SevenNet-0 (machine-learned potential) gives ScInO3 (R-3) a volume of 12.6 Å³/atom.
SevenNet-0 (machine-learned potential) predicts that Hf2CSi (R-3m) (ε_biax = +2% in the (0001) plane) has a volume of 16.1 Å³/atom.
PBEsol predicts that Re2RuPtSi2 (Pmn2_1) (ε_biax = -0.8% in the (010) plane) has a volume of 13.6 Å³/atom.
PBE predicts that ZrTi2NbO8 (P-1) has a volume of 11.6 Å³/atom.
LDA predicts that InAl2F9 (P4/mmm) (at 3 gigapascals) has a volume of 13.4 Å³/atom.
Measurements on unstrained ZrSe3 (P21/m) find a volume of 23.89 Å³/atom (diffraction). PBE+D3(BJ) gives ZrSe3 (P21/m) (+1% uniaxial strain along [010]) a volume of 23.1 Å³/atom.
In experiments on TaGe2 (P6222), the volume is 15.79 Å³/atom (diffraction). PBE predicts that TaGe2 (I4/mmm) has a volume of 16.5 Å³/atom.
PBE+D3 predicts that HgZn3S4 (Pm) (at 3 gigapascals) has a volume of 20.5 Å³/atom.